Computed values

Task: estimate the r2SCAN result for an As$_{Cu}$ center (site 1 of 2) in permingeatite (Cu$_3$SbSe$_4$) (substituted fraction x = 1/12).
Answer: a-axis lattice constant 5.718 Å, cell length c 11.44 Å, average nearest-neighbor distance at the 4-coordinate dopant site 2.622 Å and relative variation of the volume per atom 3.211 %

Task: estimate the MACE-MPA-0 (machine-learned potential) result for an Al$_{Ru}^{0}$ center (next to 8 Al, 3 Ni and 3 Ru) in Ru$_2$CoNi$_3$Al$_6$ (space group No. 156) (48-site supercell, all Δμ = 0 relative to the elemental phases).
Answer: formation energy E$_f$ 1.12 eV

Task: estimate the PBEsol result for the LaPd$_6$Te$_2$ (100) surface (space group No. 107) (thickness t = 8.2 Å).
Answer: average DOS within approximately ±0.2 eV of the Fermi level 0.562 states/eV per atom

Q: What does HSE06 give for the AuCu$_3$Al$_2$ (001) surface (space group No. 141) (thickness t = 17.2 Å)?
A: The average DOS within approximately ±0.2 eV of the Fermi level is 0.238 states/eV per atom.

Q: What does LDA give for the SrAg$_2$SbAs (100) surface (space group No. 129) (thickness t = 11.5 Å)?
A: The computed band-gap energy is 0.00 eV.

Q: What does PBEsol give for the Pb$_5$CdS$_6$ (010) surface (space group No. 12) (thickness t = 18.5 Å)?
A: The ionization potential (IP) is 4.48 eV.

Task: estimate the PBEsol result for a B$_{C}$ center in Mn$_{23}$C$_6$ (space group No. 225) (substituted fraction x = 1/6) (remark: doubtful).
Answer: average DOS within approximately ±0.4 eV of the Fermi level 1.135 states/eV per atom, spin polarisation in the vicinity of the Fermi level 5.93 %, total spin moment per cell 11.51 Bohr magnetons and largest on-site spin moment 1.543 Bohr magnetons

Q: What does LDA give for a thin (10$\bar{1}$0)-oriented layer of Hf$_2$ZnC (~8 Å thick, indexed on the ordered crystal's axes)?
A: The average DOS within approximately ±0.2 eV of the Fermi level is 0.691 states/eV per atom.

Task: estimate the PBEsol result for Zr4Zn2ON (space group Amm2).
Answer: longitudinal wave velocity of the polycrystalline aggregate 6.055 km s⁻¹, S-wave velocity of the polycrystalline material 3.402 km s⁻¹ and θ$_D$^el 455.9 K

Q: What does optB88-vdW give for an Ir$_{Mg}$ center in B1 magnesium selenide (substituted fraction x = 1/16)?
A: The total spin moment per cell is 0.956 Bohr magnetons and the largest on-site spin moment is 0.468 Bohr magnetons.

Task: estimate the DD-RSH-CAM result for Pd substituting for Ta in Zn3Ta2O8 (space group C2/c) (1 in 4) (remark: doubtful).
Answer: computed widest gap in the density of states around E$_F$ 3.581 eV
In the lab, undoped Zn3Ta2O8 (C2/c) shows a band gap of 4.5 eV (powder, UV-Vis diffuse reflectance).

Task: estimate the r2SCAN result for Mn$_3$FeZn$_2$Al$_2$ (space group No. 69).
Answer: incompressibility 116 GPa

Task: estimate the r2SCAN+rVV10 result for a sheet of HfTi2Te6.
Answer: vacuum work function 4.99 eV

Q: What does HSE06 give for a Bi$_{Pb}$ center (site 1 of 2) in SrCaPb$_2$Te$_4$ (space group No. 10) (substituted fraction x = 1/8)?
A: The substitutional energy is 1.65 eV.

Task: estimate the r2SCAN result for a S$_{As}$ center in In$_4$P$_3$As (space group No. 24) (substituted fraction x = 1/4).
Answer: a-axis lattice constant 5.967 Å, b-axis lattice constant 5.973 Å, cell length c 23.81 Å, average nearest-neighbor distance at the 4-coordinate dopant site 2.645 Å and relative variation of the volume per atom 0.421 %

Q: What does r2SCAN give for Fe$_6$Co$_3$Pt$_2$Ni (space group No. 99) (remark: doubtful: it relaxed to a cell whose proportions differ from the given one's by over 8%)?
A: The formation energy is -0.20 eV per atom.

Task: estimate the MEAM (force field) result for MnCo$_3$ (space group No. 166).
Answer: C44 62.87 GPa, ν$_H$ 0.332, longitudinal wave velocity of the polycrystalline aggregate 5.743 km s⁻¹, S-wave velocity of the polycrystalline material 2.877 km s⁻¹ and θ$_D$^el 430.0 K

Q: What does HSE03 give for the Hf$_2$TiCrN$_4$ (100) surface (space group No. 119) (thickness t = 6.6 Å) (remark: doubtful: it includes the strain energy of another functional's geometry)?
A: The surface formation energy is 1.15 J m-2.

Q: What does HSE06+D3 give for an isolated sheet of AgAuCl$_4$ (silver tetrachloroaurate) (space group No. 15) (2L)?
A: The CBM depth below vacuum is 5.59 eV.

Q: What does r2SCAN give for CaLaO$_4$ (space group No. 8) (remark: doubtful: it includes the strain energy of another functional's geometry)?
A: The formation energy is -2.55 eV per atom.

Task: estimate the PBEsol result for the (10-11) surface of AlB2-type TiB2 (space group P6/mmm) (8.1 Å film).
Answer: surface formation energy 3.48 J m-2

Q: What does PBEsol give for a La$_{Ag}^{0}$ center in BaLaAgS$_3$ (space group No. 12) (36-site supercell, all Δμ = 0 relative to the elemental phases)?
A: The formation energy E$_f$ is -2.18 eV.

Task: estimate the GAM result for Sr3CaS4 (space group Cmmm).
Answer: modulus of rigidity (Hill average) 33.50 GPa, E$_{Hill}$ 81.88 GPa, ν$_H$ 0.222, longitudinal wave velocity of the polycrystalline aggregate 5.334 km s⁻¹, S-wave velocity of the polycrystalline material 3.187 km s⁻¹ and θ$_D$^el 349.4 K

Task: estimate the r2SCAN result for MgHg3O2S2 (space group C2).
Answer: θ$_D$^el 162.3 K